First-principles data

Q: What does DFT-r2SCAN give for AgCu2PS4 (Pmn21) (+0.8% biaxial strain in the (001) plane)?
A: The lattice parameter a is 7.695 Å, the lattice parameter b is 6.318 Å, the lattice constant c is 6.141 Å, the density is 4.385 g/cm³, the average nearest-neighbour interatomic distance is 2.188 Å and the shortest center-to-vertex distance in the P coordination polyhedron is 2.080 Å.
Experiment gives AgCu2PS4 (Pmn21) a = 7.632, b = 6.292, c = 6.176 Å (single crystal, 293 K, single-crystal X-ray diffraction, on the paper's own axes).

Q: What does DFT-r2SCAN give for SnHgLi$_{2}$TeSe$_{3}$ (Cm, monoclinic) (remark: doubtful)?
A: The m$_{h}$* (harmonic average over directions) is 0.385 m_e.

Task: estimate the HSE06+D3(BJ) result for W$_{3}$HfS$_{6}$Te$_{2}$ (P3m1, trigonal).
Answer: E$_{form}$ -0.87 eV/atom

Q: What does rev-vdW-DF2 give for AlCuScLi (F-43m, cubic)?
A: The compression modulus is 80 GPa.

Q: What does DFT-PBEsol give for SrCaW2O8 (I-4)?
A: The volume is 13.6 A^3/atom.

Q: What does r2SCAN+D3(BJ)-ATM give for Lu$_{2}$SrS$_{2}$H$_{4}$ (I4/mmm, tetragonal)?
A: The m$_{e}$* is 0.71 m_e.

Task: estimate the SOGGA11 result for PdWTiHf (P4mm, tetragonal).
Answer: volume 17.5 A^3/atom

Q: What does optB88-vdW give for ZnAgLiSiSe$_{3}$Te (P1, triclinic)?
A: The E$_{form}$ is -0.52 eV/atom.